With BLYP, we obtain for B2PSb in R3m (remark: doubtful: it includes the strain energy of another functional's geometry) a formation energy per atom of 0.14 eV atom⁻¹.
Calculations on a sheet of ZrSnSe3Te (-1.5% biaxial strain in its plane) with PET-OMAD-S (machine-learned potential) (remark: without LO-TO splitting) yield a maximum zone-center phonon frequency (no LO-TO splitting) of 256 cm^-1.
Calculations on ordered In0.6Al0.4Sb in I-4m2 with DFT (PBEsol) yield a cell volume per atom of 32.4 A^3/atom.
Calculations on B1 SiC with PW91 (remark: doubtful: it includes the strain energy of another functional's geometry) yield a formation energy per atom of 0.50 eV atom⁻¹. As measured, SiC (β, cubic, F-43m) has a formation enthalpy of -65.3 kJ/mol, or -0.338 eV/atom (298 K).
With DFT (PBEsol), we obtain for zinc blende MgSe (remark: without LO-TO splitting) a maximum zone-center phonon frequency (no LO-TO splitting) of 271 cm^-1.
Calculations on FeOs2VO8 in Cmcm with PBE+U yield a cell volume per atom of 10.9 A^3/atom.
With hybrid DFT (HSE06), we obtain for NaCuSe in P4/nmm (+2.4% uniaxial strain along [110]) a calculated bandgap of 1.26 eV.
With DFT (r2SCAN), we obtain for SrCaHf2O6 in I-42m a cell volume per atom of 13.2 A^3/atom.
Calculations on ZrN in P6_3/mmc (-0.5% biaxial strain in the (11-20) plane) with WC (remark: doubtful) yield a Fermi-surface average of vF of 4.650 10⁵ m/s.
With DFT-LDA, we obtain for alpha-GeTe in R3m a modulus of rigidity (Hill average) of 35.81 GPa, an E_VRH of 86.06 GPa, a C11 of 112.8 GPa, a C12 of 20.21 GPa and a C13 of 28.90 GPa. In experiments on it, the shear modulus is 20 GPa (resonant ultrasound spectroscopy at room temperature) and the Young's modulus is 58.5 GPa (rhombohedral, ceramic, 300 K, derived from ultrasonic sound velocities).
Calculations on PtNi3Si4 in Pm (+0.5% biaxial strain in the (001) plane) with GFN1-xTB (tight binding) (remark: doubtful: it relaxed to a cell whose proportions differ from the given one's by over 8%) yield a cell volume per atom of 14.6 A^3/atom.
Calculations on AgZn3SbO6 in R-3c with DFT (PBEsol) yield an average electron effective mass of 0.25 m₀.